Calculated properties

With GGA-PBEsol, we obtain for IrMnMoSi (F-43m) a volume of 13.1 Å³/atom. With DFT-LDA, we obtain for MgLaCd (Cmcm) a density of states within about 0.4 eV of the Fermi level of 0.735 states/eV per atom. With HSE, we obtain for the (10-10) face of GaIn2Mg6 (P-62m) (6.9 Å slab) a work function of 3.94 eV. With r2SCAN+SOC, we obtain for a neutral W-on-Mo antisite (WMo) in MoWSiGe3 (Amm2) (calculated in a cell of 36 atoms) a density of states within about 0.4 eV of the Fermi level of 0.182 states/eV per atom. Calculations on a neutral Sb-on-Ga antisite (SbGa) (site 1 of 2) in ordered In0.5Ga0.5Sb (R3m) (calculated in a cell of 32 atoms) with HSE yield a density of states within about 0.4 eV of the Fermi level of 0.118 states/eV per atom. With mBEEF, we obtain for the (10-10) face of InAg6Ba2 (P-3m1) (10.9 Å slab) a density of states within about 0.2 eV of the Fermi level of 0.379 states/eV per atom. With GGA-PBEsol, we obtain for a Pd atom occupying a Ni lattice site (PdNi) (site 9 of 9) in Ni9Co3Fe2Mn2 (Pmm2) (Pd doping level: 5.56%) a density of states within about 0.4 eV of the Fermi level of 1.030 states/eV per atom, a spin polarisation near the Fermi level of -9.29 %, a net spin moment of the cell of 40.78 μB and a largest spin moment on one atom of 2.841 μB. Calculations on the (110) face of Ni5HfSc4 (P4/mmm) (8.8 Å slab) with GGA-PBEsol yield a density of states within about 0.2 eV of the Fermi level of 0.733 states/eV per atom. In experiments on undoped MgGeO3 (Pbca), the optical gap is 5.68 eV (polycrystal, 295 K, diffuse reflectance). Calculations on Te substituting for Ge in post-perovskite MgGeO3 (Cmcm) (1 in 6) with SOGGA11 yield a computed widest gap near the Fermi level of 1.805 eV and a computed gap between filled and empty levels of 1.805 eV. With GGA-PBEsol, we obtain for Co2Pd3Ni2 (R3m) a lattice constant a of 2.620 Å and a lattice constant c of 43.91 Å. With r²SCAN, we obtain for a neutral Si monovacancy (VSi) in IrTiSi (Pnma) (calculated in a cell of 24 atoms) a mean outward shift of the defect site's first shell of neighbours of -0.118 Å and a largest shift of a host atom of 0.327 Å. Calculations on Sc5RbTe4Se4 (Cm) with SOGGA (remark: doubtful) yield an electron effective mass of 0.52 m_e.